Simulation summary

| compound | space group | case | theory | remark | result | experiment |
|---|---|---|---|---|---|---|
| hexagonal LiNbO₂ (lithium niobite) | P6₃/mmc, #194 | (101̄0) biaxial strain, ε = +1% | DFT-r2SCAN | - | unit cell dimension c 10.54 Å; ρ 5.655 g/cc; avg. NN distance rNN 2.119 Å; min. Li–1NN distance 2.114 Å; largest Li–ligand distance in the first coordination shell 2.140 Å; (101̄0) out-of-plane strain -0.355 % | unstrained LiNbO2 (P63/mmc): a = 2.9, c = 10.46 Å (experimental value quoted from earlier work) |
| HfPt4Se9Te | P3m1 | - | r²SCAN+rVV10 | doubtful: two programs disagree under rVV10 | unit cell dimension c 27.66 Å | - |
| TiIrPtNi | Pmmm | - | DFT-r2SCAN | doubtful: the cells may be in different spin or electronic states, so their differences needn't come from the stated change | unit cell dimension c 3.910 Å | - |
| tetragonal NaInCl₄ (sodium tetrachloroindate) | I4̄, #82 | - | DFT-r2SCAN | doubtful | unit cell dimension c 7.308 Å | - |
| TaAu | P4/nmm | -2.4% uniaxial strain along [100] | DFT-r2SCAN | - | unit cell dimension c 8.606 Å; ρ 17.98 g/cc; avg. NN distance rNN 2.807 Å; min. Au–1NN distance 2.807 Å; largest Au–ligand distance in the first coordination shell 3.009 Å; mean transverse normal strain 0.808 % | - |
| trigonal CGe₃ | P3m1, #156 | (101̄0) biaxial strain, ε = -2.4% | DFT-r2SCAN | - | unit cell dimension c 5.939 Å; ρ 5.766 g/cc; avg. NN distance rNN 2.096 Å; min. Ge–1NN distance 1.978 Å; largest Ge–ligand distance in the first coordination shell 2.389 Å; (101̄0) out-of-plane strain 1.539 % | - |
| Au4BrCl3 | Amm2 | - | DFT-PBEsol | doubtful | unit cell dimension c 10.28 Å | - |
| rhombohedral Ba₃O₉Sc₄ | R3̄, #148 | - | DFT-r2SCAN | doubtful: two programs disagree under PBEsol | unit cell dimension c 23.82 Å; avg. 1NN shell distance (Ba site) 2.820 Å | - |
| tetragonal Pd₇Ti | I4/mmm, #139 | (100) biaxial strain, ε = +2.4% | DFT-r2SCAN | - | unit cell dimension c 15.98 Å; ρ 10.91 g/cc; avg. NN distance rNN 2.710 Å; min. Ti–1NN distance 2.685 Å; largest Ti–ligand distance in the first coordination shell 2.786 Å; (100) out-of-plane strain -3.190 % | - |
| Ga3NAs2 | P3m1 | +1.2% biaxial strain in the (10-10) plane | DFT-r2SCAN | - | unit cell dimension c 9.339 Å; ρ 5.416 g/cc; avg. NN distance rNN 2.201 Å; min. Ga–1NN distance 1.951 Å; largest Ga–ligand distance in the first coordination shell 2.466 Å; (101̄0) out-of-plane strain -0.995 % | - |
| trigonal Cl₆GeRbSc | P312, #149 | (101̄0) biaxial strain, ε = -1.5% | DFT-HSE06 | doubtful: two programs disagree under PBEsol | unit cell dimension c 7.156 Å | - |
| rhombohedral NiSi₄Ti | R3̄m, #166 | +0.75% uniaxial deformation along [112̄0] | DFT-r2SCAN | - | unit cell dimension c 22.68 Å; ρ 4.133 g/cc; avg. NN distance rNN 2.353 Å; min. Si–1NN distance 2.272 Å; largest Si–ligand distance in the first coordination shell 2.976 Å; mean transverse normal strain -0.214 % | - |
| tetragonal AgCl₄In | I4̄, #82 | - | DFT-r2SCAN | - | unit cell dimension c 11.51 Å; ρ 3.324 g/cc; avg. NN distance rNN 2.419 Å; min. In–1NN distance 2.385 Å; largest In–ligand distance in the first coordination shell 2.385 Å | - |
| Al2BP2As | I-4m2 | +2% uniaxial strain along [100] | DFT-r2SCAN | - | unit cell dimension c 16.14 Å; ρ 3.051 g/cc; avg. NN distance rNN 2.242 Å; min. P–1NN distance 2.117 Å; largest P–ligand distance in the first coordination shell 2.350 Å; mean transverse normal strain -0.395 % | - |
| LuNi2Si2 | I4/mmm | -1% uniaxial strain along [100] | DFT-r2SCAN | - | unit cell dimension c 9.486 Å; ρ 8.159 g/cc; avg. NN distance rNN 2.407 Å; min. Lu–1NN distance 2.980 Å; largest Lu–ligand distance in the first coordination shell 3.073 Å; mean transverse normal strain 0.260 % | - |
| rhombohedral ordered BeMgSe₁.₅Te₀.₅ | R3m, #160 | +2% uniaxial deformation along [11̄00] | DFT-r2SCAN | - | unit cell dimension c 40.18 Å; ρ 3.828 g/cc; avg. NN distance rNN 2.373 Å; min. Te–1NN distance 2.676 Å; largest Te–ligand distance in the first coordination shell 2.746 Å; mean transverse normal strain -0.515 % | - |